amorphous phase of In-Ga-Zn-O with 4:1:1 cation stoichiometry, H atom (neighbours Zn at 1.74 Å (which has 4 O), In at 2.08 Å (5 O), In at 2.09 Å (5 O); nearest O at 2.58 and 2.72 Å) at an O vacancy holding one H (charge 0; as H on metal; the missing O was bonded to 3 In and 1 Zn; nearest metals Zn at 1.6 Å, In at 2.1 Å, In at 2.2 Å, In at 3.6 Å and In at 3.6 Å) / r2SCAN (remark: not checked against measurements; a learned potential made the glass; this form is never the stable one in HSE06) / isotropic part of the ¹H hyperfine tensor: 8.7 MHz / smallest-magnitude principal value of the ¹H hyperfine tensor: 8.0 MHz / middle eigenvalue of the ¹H hyperfine matrix (ordered by magnitude): 8.2 MHz / ¹H hyperfine interaction along the principal axis of strongest coupling: 10.0 MHz
IrSi [Pnma], (102) surface, outer planes as cut: Si/Ir/Ir/Si at depths of 0.0/0.6/1.1/1.7 Å, axes: 5.6 × 3.3 × 6.3 Å / RPBE//rev-vdW-DF2 (remark: not checked against measurements) / work function Φ: 4.76 eV [expt.: IrSi (Pnma): work function 5.08 eV (photoemission in UHV)]
substitutional As on one Si site 4.4 Å below the Si-terminated C54-TiSi2(111) surface, a < b < c setting / RPBE on rescaled rev-vdW-DF2 geometries (remark: the same calculation in rev-vdW-DF2 missed its lab check on pure metals; the clean surface is partly reconstructed) / substitutional impurity formation energy (μ_As set by gaseous AsH3 minus 3/2 H2, μ_Si by bulk solid Si): -0.17 eV
Si4O5N2/Si(001) interface with a nearby oxygen vacancy, site with 2 bonded Si neighbours, 0.6 Å into Si from interface 2 / r2SCAN (remark: one site in one model; shallow levels aren't counted; a nearby site is lower; a lower state of another sort isn't counted) / single stable charge state over the full range of EF in the Si gap: 0.00 e
a-Al2O3 on a-InGaZn4O7, O atom (bonded to 1 Si at 1.65 Å and 2 Zn at 2.05 to 2.09 Å; bonded to the added Si; 1.5 Å into the amorphous InGaZn4O7 from the interface) at Si on Zn's site with added H (charge +3; 2.3 Å into the amorphous InGaZn4O7 from the interface) in a stack / HSE06 ΔSCF (remark: atoms' shifts narrowly missed their lab check; one small model of the interface; includes a wider rearrangement of the stack) / ΔBE (O 1s, same atom, with defect minus without): 2.10 eV
O interstitial in an amorphous In-Zn mixed oxide (In:Zn = 2:1 by moles of metal), site whose relaxed geometry at charge 0 is a peroxide anion, neighbors In at 2.11 and 2.23 Å for one O, Zn at 1.97 Å and In at 2.20 Å for its partner, EF at the bottom of the conduction band, ½O2 as reference / DD-PBE0 (remark: a learned potential made the glass; not checked against measurements, and a related check on crystals missed; a single hole may be bound too weakly; one site in one model) / defect formation energy E^f[X^q] for q = -1: 0.44 eV
gas-phase dissociation CoCp(CO)2 → CoCp(CO) + CO / B2GP-PLYP-D3(BJ)//ωB97X-D3(BJ) (remark: not checked against measurements; the double hybrid and the other functionals disagree) / ΔE_diss(0 K): 2.58 eV
pristine Ru(0001), tetrakis(dimethylamido)titanium adsorbed on a full inhibitor layer of acetic acid (bound by AcOH → C2H3O2* + ½ H2; 7.6 per nm²), less one molecule per cell,, supercell area of 1.57 nm² / r2SCAN+rVV10 / min. d(H···H) between adsorbate and inhibitor: 2.19 Å / vertical position of the precursor's Ti atom relative to the topmost non-hydrogen atom of the unperturbed layer, positive above: 4.0 Å / adsorbate net charge from Bader analysis: 0.01 e
gaseous ScBr, name: scandium monobromide / ωB97M-V//ωB97X-D3(BJ) (remark: a ground state's spin is unsure) / ΔE for cation relaxation from the neutral equilibrium structure: -0.06 eV / E(anion, optimized) − E(anion, neutral geometry): -0.06 eV
ZnCl2(100) (δ polymorph), reaction Zn* + 2 Cl* + pyridine(g) → Zn vacancy + ZnCl2(py)(g) (py = pyridine) at a top Zn atom (originally bonded to 4 Cl), cell area 1.82 nm² / ωB97M-V//r2SCAN+rVV10 (remark: not checked against measurements) / overall reaction energy, normalised to the number of atoms removed: 1.37 eV
diamond cubic Si [Fd-3m], point defect Mn_Si, overall spin moment 3 μB when the defect charge is 0, 4 μB when it is -1 / DD-r2SCAN + one-dimensional multiphonon theory with HSE06 coupling (remark: may be a broken-symmetry spin state; from an extrapolated curve; other routes probably dominate; such values missed their lab check badly, and real capture can be far faster) / direct non-radiative multiphonon capture cross-section for electrons at 300 K, defect initially in charge state 0: 7.3e-21 cm² / direct nonradiative multiphonon hole capture cross section at T = 300 K, initial charge state -1: 2.6e-22 cm²
perovskite cell of 8 CaTiO3 units with co-substitution of 1 Ti by Sc and 1 O by F, zero-stress geometry in P1, lowest-energy atomic arrangement found, axes chosen so that apc ≤ bpc ≤ cpc / PBEsol (remark: not checked against measurements; functionals disagree on how polar it is; the cell is polar, so this may be a frozen ferroelectric's response; includes local shifts around the defects) / ionic contribution to the polarization based on formal charges: 5.5 μC/cm2
anatase TiO2 with zinc replacing 1 of the titanium atoms and 1 zinc interstitial in every 8 formula units, space group P1, lowest-energy configuration sampled, fully relaxed at zero pressure, a ≤ b in the parent anatase frame, single domain, strain held fixed, 0 K / PBEsol (remark: the same calculation in r2SCAN+rVV10 missed its lab check; the cell is polar, so this may be a frozen ferroelectric's response) / secant permittivity along b between ±1 MV/cm: 54.1 / field-induced polarization at 1 MV/cm along the b axis, for the stiffer field polarity: 4.24 μC/cm2 / ESD at 1 MV/cm along b (stiffer bias polarity): 2.08 J/cm³ / change in polarization on applying 1 MV/cm along the softer of the ±b directions: 5.16 μC/cm2 / stored energy density U under an electric field of 1 MV/cm in the more polarizable sense along b: 2.70 J/cm³
reaction 1/2 [RhCl(PF3)2]2(g) + 1/4 [AlH(CH3)2]2(g) → Rh(s) + 1/2 Al(CH3)Cl2(g) + 2 PF3(g) + 1/2 CH4(g) / RPBE//rev-vdW-DF2 (remark: this method missed its lab check, putting depositions too far uphill) / reaction energy (electronic): -0.37 eV / Gibbs reaction energy at 200 °C, all gases at 1 bar each: -2.16 eV / Gibbs reaction energy at 300 °C, all gases at 1 bar each: -2.51 eV / Gibbs reaction energy at 400 °C, all gases at 1 bar each: -2.84 eV
gas-phase ion-pair formation e⁻ + BMe(NH2) → B(NH2)⁺ + CH3⁻ + e⁻ / ωB97M-V//ωB97X-D3(BJ) (remark: not checked against measurements) / thermodynamic threshold energy at 0 K: 11.83 eV
dissociative electron capture by RuCl(OH) in the gas phase giving RuCl + OH⁻ / CCSD(T)//ωB97X-D3(BJ) (remark: not checked against measurements) / thermodynamic threshold energy at 0 K: 2.15 eV